We ran r2SCAN+U on Cu₂NbO₁₁Ta₃ (space group Cc) and found that its atomic volume is 12.3 Å³/atom. When ordered Mg₀.₂₅Cd₀.₇₅Au (space group Im3̄m) is calculated with DFT (r2SCAN), the atomic volume is 18.6 Å³/atom. When LaInBiAs (space group P21/m) is calculated with r2SCAN+rVV10, the atomic volume is 28.1 Å³/atom. We ran DFT (r2SCAN) on NaMgScWN4 (space group Pc) and found that its atomic volume is 14.1 Å³/atom. We ran DFT-PBEsol on Be₅Si₃ (space group P3m1) and found that its atomic volume is 13.0 Å³/atom. When HfMo₆Nb₅ (space group P3̄m1) is calculated with DFT-PBEsol, the atomic volume is 16.5 Å³/atom. When Bi₂O₁₁Ti₄ (space group C2/c) is calculated with r2SCAN+rVV10, the atomic volume is 12.1 Å³/atom. Experimentally, it has a volume of 12.20 Å³/atom (diffraction). When NaO₁₆ScTi₇ (space group Pmm2) is calculated with B3LYP, the atomic volume is 14.7 Å³/atom. We ran hybrid DFT (HSE06) on Ge₄Li₃MoNb₃Ru₄ (space group R3m) and found that its atomic volume is 14.4 Å³/atom. When Se₃SiZn (space group Cm) is calculated with r2SCAN+rVV10, the atomic volume is 23.4 Å³/atom. We ran hybrid DFT (HSE06) on CaCs₂H₄ (space group I4/mmm) and found that its atomic volume is 23.6 Å³/atom. When TbPd2PtB (space group P4mm) is calculated with DFT (r2SCAN), the atomic volume is 15.7 Å³/atom. When O1-CoO₂ (space group P3̄m1) is calculated with r2SCAN+U, the atomic volume is 10.5 Å³/atom. Experimentally, CoO2 (Cm) has a volume of 10.12 Å³/atom (diffraction). We ran DFT (r2SCAN) on CuNbRb₂Te₄ (space group Pca2₁) and found that its atomic volume is 38.5 Å³/atom. When I₄OW (space group I4/m) is calculated with DFT (r2SCAN), the atomic volume is 32.9 Å³/atom. When Ag₂BaS₄Si (space group I4̄2m) is calculated with DFT (r2SCAN), the atomic volume is 23.1 Å³/atom. When AsCuTe (space group Pnma) is calculated with DFT (r2SCAN), the atomic volume is 24.7 Å³/atom. We ran r2SCAN+rVV10 on Cd₃Cu₂I₁₈Mg₅ (space group P321) and found that its atomic volume is 33.9 Å³/atom. We ran DFT (r2SCAN) on AgAsSb₂ (space group P4mm) and found that its atomic volume is 24.3 Å³/atom. When Bi₂Sn₂Sr (space group R3̄m) is calculated with r2SCAN+rVV10, the atomic volume is 33.7 Å³/atom. We ran DFT (r2SCAN) on B₂CCo₂Er (space group I4/mmm) and found that its atomic volume is 10.6 Å³/atom. We ran DFT (r2SCAN) on K₁₄S₃₀Sc₅TlY₁₀ (space group C2) and found that its atomic volume is 24.9 Å³/atom. When Al₂AuInLi₂Pd₂Ti₃ (space group Imm2) is calculated with B3LYP, the atomic volume is 16.4 Å³/atom. We ran r2SCAN+rVV10 on AgAuSe₃Si (space group Cc) and found that its atomic volume is 23.7 Å³/atom.